Task: estimate the r2SCAN result for SiO2 (P6222) (+1.2% biaxial strain in the (10-10) plane).
Answer: calculated E_g (direct) 6.390 eV
As measured, unstrained SiO2 (P42/mnm) has an optical gap of 8.75 eV (single crystal, 290 K, optical absorption threshold).

Task: estimate the revPBE result for hexagonal CdZn2Te3 (P6_3mc, No. 186).
Answer: calculated E_g (direct) 0.734 eV

Q: What does PBEsol give for orthorhombic RbLaPdO3 (Imm2, No. 44)?
A: The calculated E_g (direct) is 0.927 eV.

Task: estimate the HSEsol result for tetragonal Tl2PbSnBr6 (P4/m, No. 83) (P = 4 GPa).
Answer: calculated E_g (direct) 0.804 eV

Task: estimate the GW (G0W0@PBE) result for rhombohedral LaScO3 (R-3c, No. 167) (P = 2 GPa).
Answer: calculated E_g (direct) 6.152 eV
As measured, LaScO3 (Pnma) at ambient pressure has a band gap of 6.0 eV (onset of optical conductivity).

Q: What does GW (G0W0@PBE) give for hexagonal ordered W0.5Mo0.5Te2 (P-6m2, No. 187) (uniaxially strained by +1.6% along [1-100]) (remark: doubtful)?
A: The calculated E_g (direct) is 1.674 eV.

Q: What does PBEsol give for TaNbO5 (P2/m) (+0.75% biaxial strain in the (001) plane)?
A: The calculated E_g (direct) is 2.451 eV.

Q: What does HSE06 give for Li2SnBr4Cl2 (I4/mmm)?
A: The calculated E_g (direct) is 2.602 eV.

Task: estimate the LDA result for Ba3SrO2Br4 (Cm) (on the lattice of Ba3SrO2I4).
Answer: calculated E_g (direct) 2.957 eV

Task: estimate the mBJ result for orthorhombic BiSbO4 (Cmmm, No. 65).
Answer: calculated E_g (direct) 2.858 eV

Task: estimate the PBE+D3 result for an atomically thin sheet of ordered Cd0.5Hg0.5Br2.
Answer: calculated E_g (direct) 2.138 eV

Task: estimate the HSE06+D3(BJ) result for SnS2 (I-42d).
Answer: calculated E_g (direct) 2.652 eV
In experiments on SnS2 (CdI2 type, P-3m1), the smallest direct gap is 2.88 eV (single crystal, forbidden direct transitions, optical absorption).

Q: What does r2SCAN+rVV10 give for hexagonal Al2B2N3P (P-6m2, No. 187) (remark: doubtful: the gap is so narrow that the bands may be crossed or inverted)?
A: The calculated E_g (direct) is 0.132 eV.

Task: estimate the r2SCAN+D3(BJ) result for AuInCl4 (C2/m).
Answer: calculated E_g (direct) 1.283 eV

Task: estimate the optB88-vdW result for rhombohedral ordered In0.6Al0.4As (R3m, No. 160) (under biaxial strain of +2% in the (0001) plane, other dimensions fixed) (remark: doubtful: the gap is so narrow that the bands may be crossed or inverted).
Answer: calculated E_g (direct) 0.030 eV

Task: estimate the HSEsol result for SnGeO4 (Pmn21) (+1.5% uniaxial strain along [100]).
Answer: calculated E_g (direct) 2.278 eV